{"formula": "ZrW2O8", "sg": "P213", "case": "pH: 7", "xc": "a Pourbaix diagram (r2SCAN, with tabulated energies of ions and oxides)", "aqueous decomposition free energy ΔG_pbx at 1.23 V and pH 7 [eV per atom]": 0.10, "fraction of atoms, not counting oxygen and hydrogen, that pass into solution or the gas phase at pH 7 and a potential of 1.23 V [%]": 67, "Pilling–Bedworth ratio for the O-containing solids formed at pH 7 and 1.23 V": 0.2}
{"formula": "Nb3AlC2", "sg": "P63/mmc", "case": "Co interstitial", "xc": "r2SCAN meta-GGA", "binding energy of an extra cobalt atom to the host lattice [eV]": -0.84, "ΔV_rel(Co_i) [Å³]": 6.4, "change in the cell's net magnetic moment due to a single cobalt interstitial [μB]": 0.62}
{"formula": "Ni7Ge4", "sg": "Cmcm", "xc": "r2SCAN meta-GGA", "volume [Å³/atom]": 11.9}
{"formula": "SnIrO4", "sg": "P21/c", "case": "(11-1) facet", "xc": "r2SCAN meta-GGA", "workfunction [eV]": 6.02}
{"formula": "NiVF6", "sg": "R-3", "xc": "r2SCAN+rVV10", "calculated energy gap [eV]": 0.86}
{"formula": "CuCd2GaS4", "sg": "I-42m", "case": "neutral vacancy on the Cu sublattice", "xc": "r2SCAN meta-GGA", "net magnetic moment of the vacancy supercell relative to the pristine supercell [μB]": 0.92}
{"formula": "Hg16Cd16O31Se", "sg": "Cm", "xc": "r2SCANh", "magnetic moment per atom [μ_B/atom]": 0.00}
{"formula": "CeCo3Cu2", "sg": "P6/mmm", "case": "(11-20) surface", "xc": "RPBE", "E_surf [J m⁻²]": 1.48}
{"formula": "kesterite Cu2BeSnS4", "xc": "HSE06 hybrid DFT", "magnetic moment per atom [μ_B/atom]": 0.00}
{"formula": "In24VSi11S36", "sg": "P1", "xc": "HSE06 hybrid DFT", "calculated energy gap [eV]": 1.23}
{"formula": "FeCo4Ni4", "sg": "I4/mmm", "xc": "r2SCAN meta-GGA", "G [GPa]": 83, "Young's modulus (Y) [GPa]": 222}
{"formula": "hexagonal MoTe2", "experiment": "volume = 24.96 Å³/atom (diffraction)", "xc": "the RPA on the volume (on r2SCAN's orbitals)", "RPA atomic volume [Å³/atom]": 25.68}
{"formula": "In2Te2S", "sg": "Cc", "xc": "r2SCAN+rVV10", "magnetic moment per atom [μ_B/atom]": 0.00}
{"formula": "CaSc2Au3", "sg": "P4/mmm", "case": "(110) facet", "xc": "r2SCAN meta-GGA", "E_surf [J m⁻²]": 1.04}
{"formula": "Dy2Cu12Ga5", "sg": "R-3m", "case": "(11-20) facet", "xc": "RPBE", "hydrogen adsorption energy calculated with the RPBE functional [eV]": -0.75, "sulfur adsorption energy calculated with the RPBE functional [eV]": -2.83, "difference in energy of adsorption (H minus S) at the GGA-RPBE level [eV]": 2.09}
{"formula": "Er3Rh7P4", "sg": "C2/m", "case": "(20-1) facet", "xc": "r2SCAN meta-GGA", "E_surf [J m⁻²]": 1.58}